Simulation summary

r2SCAN0 predicts that B1 holmium nitride (with r2SCAN cell and atomic positions) (remark: 4f levels left out) has a computed least direct gap of 2.29 eV. Measurements on HoN (Fm-3m) find a smallest direct gap of 1.48 eV (film, optical spectroscopy).
rev-vdW-DF2 predicts that Ba4Ga4SnSe12 (space group P-421c, No. 114) has a lattice constant a of 13.728 Å and a lattice constant c of 6.477 Å. Measurements on it find a = 13.607, c = 6.51 Å (tetragonal).
rev-vdW-DF2 gives NdB6 (neodymium hexaboride) (space group Pm-3m, No. 221) an isotropic shear modulus of 110 GPa, an isotropic Young's modulus of 274 GPa, an isotropic Poisson's ratio of 0.243, an elastic constant C11 of 469 GPa, an elastic constant C12 of 32.3 GPa and an elastic constant C13 of 32.3 GPa. As measured, it has a C11 of 469 GPa (single crystal, 200 K, ultrasonic) and a C12 of 73 GPa (single crystal, 200 K, ultrasonic).
r2SCAN+D4 gives cadmium silicon phosphide chalcopyrite a longitudinal speed of sound of 5.97 km/s, a transverse speed of sound of 3.27 km/s and a Debye temperature of 389 K. In experiments on CdSiP2 (I-42d), the Debye temperature is 282 K (chalcopyrite).
vdW-DF-cx predicts that monoclinic zirconium dioxide has an isotropic shear modulus of 91.6 GPa, an isotropic Young's modulus of 231 GPa, an isotropic Poisson's ratio of 0.260, an elastic constant C11 of 286 GPa, an elastic constant C12 of 159 GPa and an elastic constant C13 of 74.0 GPa. Measurements on it find a shear modulus of 96.5 GPa (monoclinic), a Young's modulus of 253 GPa (α) and a Poisson's ratio of 0.3 (monoclinic, ceramic).
r²SCAN predicts that Y5Pb3 (space group P63/mcm, No. 193) has a formation energy of -0.74 eV/atom. In the lab, it shows a formation enthalpy of -535.2 kJ/mol, or -0.6934 eV/atom (direct isoperibol calorimetry).
revPBE predicts that rocksalt hafnium nitride has a bulk modulus of 255 GPa. In the lab, it shows a bulk modulus of 260 GPa.
r2SCAN0 gives Yb2Ti2O7 (space group Fd-3m) a formation energy of -3.67 eV/atom.
vdW-DF3-opt2 predicts that HoPt2 (space group Fd-3m, No. 227) has a volume of 18.4 Å³/atom. Experimentally, HoPt2 (Fd-3m) has a volume of 18.23 Å³/atom (diffraction).
revPBE+D3 gives tetragonal triuranium silicide a formation energy of -0.29 eV/atom. Experiment gives U3Si (I4/mcm) a formation enthalpy of -22 kcal/mol, or -0.239 eV/atom (298 K).
RPA predicts that rocksalt lithium bromide (with r2SCAN cell and atomic positions) has a cohesive energy of 3.08 eV per atom. Experimentally, it has a cohesive energy of 614 kJ/mol (heats of formation).
B3LYP gives HfRh3 (space group Pm-3m, No. 221) a Debye temperature of 401 K. Experiment gives it a Debye temperature of 400 K (Cu3Au type, calorimetric, annealed 3 h at 1700 °C, low-temperature specific heat).
G0W0 from r2SCAN predicts that chalcopyrite magnesium silicon phosphide (with r2SCAN cell and atomic positions) has a computed band gap of 2.34 eV. Measurements on it find a band gap of 2.34 eV (chalcopyrite, UV-vis-NIR transmittance).
HSE06 gives PdIn (space group Pm-3m) a volume of 17.5 Å³/atom.
PBE+U predicts that kamiokite (Fe2Mo3O8) has a formation energy of -1.82 eV/atom.
r2SCAN+D3 predicts that K2CuGa3Se6 (space group C2/c, No. 15) has a lattice constant a of 10.978 Å, a lattice constant b of 11.003 Å, a lattice constant c of 20.623 Å and a cell angle β of 97.70 degrees.
RPBE gives Bi4Si3O12 (space group I-43d) a volume of 15.8 Å³/atom. As measured, it has a volume of 14.28 Å³/atom (diffraction).
revTPSS gives KCu4AsS4 (space group P21, No. 4) a computed band gap of 1.12 eV.
r²SCAN gives defect chalcopyrite HgIn2Te4 a computed band gap of 0.94 eV. In experiments on it, the band gap is 0.86 eV.
AM05 predicts that K3NaSn3Se8 (space group P4/nbm, No. 125) has a lattice constant a of 8.273 Å and a lattice constant c of 13.777 Å.
r2SCAN+D3 predicts that tetragonal CsPb2Br5 (space group I4/mcm, No. 140) has a volume of 34.0 Å³/atom.
PBE0 gives B1 lanthanum monosulfide a formation energy of -2.36 eV/atom. Measurements on it find a formation enthalpy of -109 kcal/mol (298 K).
r²SCAN predicts that CaCl2-type calcium bromide has a formation energy of -2.31 eV/atom. As measured, it has a formation enthalpy of -682.8 kJ/mol.
HSE06+D3 gives rutile ZnF2 (space group P42/mnm) (remark: the highest of several in any direction) a LO phonon at Γ of 510 cm⁻¹.